DFT results

Calculations on CsNaCd2As2 [P-3m1] with DFT (PBEsol) yield a mean atomic volume of 27.2 A^3/atom. With DFT (PBEsol), we obtain for ordered Sc0.25In0.25Ga0.5N [I-4, No. 82] (remark: without LO-TO splitting) a maximum zone-center phonon frequency (no LO-TO splitting) of 627 cm^-1. Calculations on SrScPt2Zn [I-4m2] with hybrid DFT (HSE06) yield a heat of formation of -0.96 eV per atom. With DFT (r2SCAN), we obtain for HfZrO4 [Pmmn] (+2.25% shear strain between [010] and [100]) (remark: without LO-TO splitting) a maximum zone-center phonon frequency (no LO-TO splitting) of 669 cm^-1. Calculations on BaPdAs2 [Cmcm, No. 63] with optPBE-vdW yield a density of states within about 0.2 eV of the Fermi energy of 0.358 states/eV per atom. Calculations on RbK2Bi [Fm-3m, No. 225] with DFT (PBEsol) yield a heat of formation of -0.37 eV per atom. Calculations on KBiO2 [C2/c, No. 15] (+1% (010) biaxial strain) with B1WC yield a calculated minimum direct band gap of 2.770 eV. Calculations on AlCrO2Cl2 [Pmm2] with DD-RSH-CAM yield a net spin moment of 0.50 μB/atom. With DFT (PBEsol), we obtain for Ir3Ga2B [Pmm2, No. 25] a density of states within about 0.2 eV of the Fermi energy of 0.291 states/eV per atom, a Hill shear modulus of 91.28 GPa, a polycrystalline Young's modulus (Hill) of 244.6 GPa, a Drude plasma energy ħω_p averaged over directions of 5.201 eV, an orientation-averaged ρλ product of 13.59 10⁻¹⁶ Ω m² and a Poisson's ratio (Hill) of 0.340. With DFT (r2SCAN), we obtain for Mg2IrSi2 [P4/mbm, No. 127] a heat of formation of -0.50 eV per atom. Calculations on Gd3ScO [Pm-3m] (at 3 GPa) with DFT (PBEsol) (remark: not the ground state) yield a unit cell dimension a of 4.762 Å, a mass density of 8.192 g/cm3, a nearest-neighbor distance averaged over all atoms of 2.578 Å, a shortest O–neighbor distance in the first coordination shell of 2.381 Å, a longest O–X distance (X = first-shell neighbor) of 2.381 Å and a ΔV/V_0 of -3.982 %. With r²SCAN+D4, we obtain for ordered Mg0.2Cd0.8O [I-4, No. 82] (uniaxially strained by -1.5% along [001]) a mean atomic volume of 15.1 A^3/atom. Calculations on Ge2CN4 [Aea2] with DFT (PBEsol) yield a heat of formation of 0.02 eV per atom. Calculations on In2AlAs3 [Cm, No. 8] with DFT (PBEsol) yield a K_0 of 56 GPa. With hybrid DFT (HSE06), we obtain for Cd3SeC3 [P-6m2, No. 187] (remark: without LO-TO splitting) a maximum zone-center phonon frequency (no LO-TO splitting) of 1483 cm^-1. Calculations on Hf2CN4 [P-3m1, No. 164] (uniaxially strained by +2% along [0001]) with DFT (r2SCAN) yield a mean atomic volume of 12.3 A^3/atom. With DFT (r2SCAN), we obtain for RbScSnBr6 [P312, No. 149] a unit cell dimension a of 7.365 Å, a c of 7.380 Å, a mass density of 3.489 g/cm3 and a nearest-neighbor distance averaged over all atoms of 2.786 Å. Experimentally, Mg2Cu (Fddd) has a formation enthalpy of -26.4 kJ/mol, or -0.09121 eV/atom (powder, solution calorimetry in liquid tin). Calculations on Mg2Cu [P63/mmc] with hybrid DFT (HSE06) (remark: doubtful: it includes the strain energy of another functional's geometry) yield a heat of formation of -0.04 eV per atom. With DFT (PBEsol), we obtain for TaNbAu [P4/nmm] a K_0 of 206 GPa. Calculations on HfSc3In4 [I4/mmm, No. 139] with DFT (PBEsol) yield a heat of formation of -0.41 eV per atom. With DFT (r2SCAN), we obtain for LaBiO2Se [P21/m] a heat of formation of -2.20 eV per atom. Calculations on ScIn2N3 [P-3m1, No. 164] with SevenNet-0 (machine-learned potential) yield a heat of formation of -0.47 eV per atom. Experimentally, unstrained SrTiO3 (cubic perovskite, Pm-3m) has a smallest direct gap of 3.75 eV. Calculations on strontium titanate [R-3, No. 148] (+3% (10-10) biaxial strain) with hybrid DFT (HSE06) yield a calculated minimum direct band gap of 5.280 eV. With rSCAN, we obtain for Mg2In [P-62m, No. 189] (remark: doubtful: it includes the strain energy of another functional's geometry) a heat of formation of -0.14 eV per atom. With hybrid DFT (HSE06), we obtain for In4GaAsSb4 [R3m] (at 6 GPa) (remark: doubtful) a calculated bandgap energy of 0.24 eV. In the lab, KCO3 (P21/c) shows a volume of 15.44 Å³/atom (diffraction). With DFT (PBEsol), we obtain for potassium peroxydicarbonate [R-3c, No. 167] a mean atomic volume of 17.6 A^3/atom. Calculations on ordered Ga0.625Al0.375Sb0.875As0.125 [Pm, No. 6] with TM yield a direction-averaged hole mass m_h (harmonic mean) of 0.116 m0. With DFT (PBEsol), we obtain for CsH2P [Cm, No. 8] a static dielectric constant κ of 9.9. Calculations on CrRh [P4/mmm] with DFT (r2SCAN) yield a density of states within about 0.2 eV of the Fermi energy of 0.784 states/eV per atom and an average Fermi velocity of 4.633 10⁵ m/s. Calculations on HfSnS4 [P2/m, No. 10] with r²SCAN+D3(BJ) yield a calculated bandgap energy of 0.33 eV. With SevenNet-0 (machine-learned potential), we obtain for Y3PtGa3Si2 [P-62m] a mean atomic volume of 19.6 A^3/atom. With rSCAN, we obtain for LiFeF4 [Cmmm, No. 65] (remark: doubtful: it includes the strain energy of another functional's geometry) a heat of formation of -2.77 eV per atom.